Simulation summary

At the r2SCAN level, PtSiS in Pmn21 (remark: without LO-TO splitting) shows a top optical phonon of 459 cm⁻¹.
At the r2SCAN level, Na2TiGeO5 in P4/nmm (remark: without LO-TO splitting) shows a top optical phonon of 868 cm⁻¹.
At the r2SCAN+rVV10 level, BeF2 in P63mc (remark: without LO-TO splitting) shows a top optical phonon of 980 cm⁻¹.
At the r2SCAN level, sulvanite (Cu3VS4) (remark: without LO-TO splitting) shows a top optical phonon of 452 cm⁻¹.
According to r2SCAN+rVV10, Na2AlBS4 in P2/c (remark: without LO-TO splitting) has a top optical phonon of 714 cm⁻¹.
At the r2SCAN+rVV10 level, Rb2Zn2TeS4 in C2/m (remark: without LO-TO splitting) shows a top optical phonon of 325 cm⁻¹.
At the r2SCAN level, BiSbS3 in R3m (remark: without LO-TO splitting) shows a top optical phonon of 275 cm⁻¹.
According to r2SCAN+rVV10, AgBiS2 in R-3m (remark: without LO-TO splitting) has a top optical phonon of 258 cm⁻¹.
According to r2SCAN, Lu(BF4)F2 in Pnma (remark: without LO-TO splitting) has a top optical phonon of 1153 cm⁻¹.
According to r2SCAN+rVV10, CsCdScTe3 in Cmcm (remark: without LO-TO splitting) has a top optical phonon of 219 cm⁻¹.
According to LDA, La2MgO4 in Cmce (remark: without LO-TO splitting) has a top optical phonon of 705 cm⁻¹.
According to r2SCAN, trigonal Li2ZrF6 (remark: without LO-TO splitting) has a top optical phonon of 579 cm⁻¹.
According to r2SCAN, Ba2PbTiO6 in R-3m (remark: without LO-TO splitting) has a top optical phonon of 723 cm⁻¹.
According to r2SCAN, Ra2YPaO6 in Fm-3m (remark: without LO-TO splitting) has a top optical phonon of 758 cm⁻¹.
Experiment gives CuIn5S8 (thiospinel, F-43m) a highest zone-centre phonon of 360 cm⁻¹ (film, 300 K, Raman). According to r2SCAN+rVV10, CuIn5S8 thiospinel (remark: without LO-TO splitting) has a top optical phonon of 369 cm⁻¹.
At the r2SCAN level, LiSbS2 in R-3m (remark: without LO-TO splitting) shows a top optical phonon of 286 cm⁻¹.
According to r2SCAN+rVV10, NaBeF3 in Cc (remark: without LO-TO splitting) has a top optical phonon of 985 cm⁻¹.
At the r2SCAN level, Na3Mg2TaO6 in C2/m (remark: without LO-TO splitting) shows a top optical phonon of 711 cm⁻¹.
According to r2SCAN, Cs2Na3(CN2)2(N3) in P1 (remark: without LO-TO splitting) has a top optical phonon of 2134 cm⁻¹.
As measured, V2O5 (layered V2O5 (PDF 41-1426), Pmmn) has a highest zone-centre phonon of 996 cm⁻¹ (powder, operando Raman spectroscopy). According to r2SCAN, B-V2O5 in C2/c (remark: without LO-TO splitting) has a top optical phonon of 966 cm⁻¹.
According to HSE06, TlGaF4 in C2/c (remark: without LO-TO splitting) has a top optical phonon of 605 cm⁻¹.
According to r2SCAN+rVV10, SnICl in P21/c (remark: without LO-TO splitting) has a top optical phonon of 245 cm⁻¹.
According to HSE06, LiBiTi2O6 in R3 (remark: without LO-TO splitting) has a top optical phonon of 836 cm⁻¹.
When PbI2 (layered hexagonal, P-3m1) is measured, the highest zone-centre phonon is 94.1 cm⁻¹ (film, 300 K, Raman). At the r2SCAN+rVV10 level, 6R-PbI2 in R-3m (remark: without LO-TO splitting) shows a top optical phonon of 114 cm⁻¹.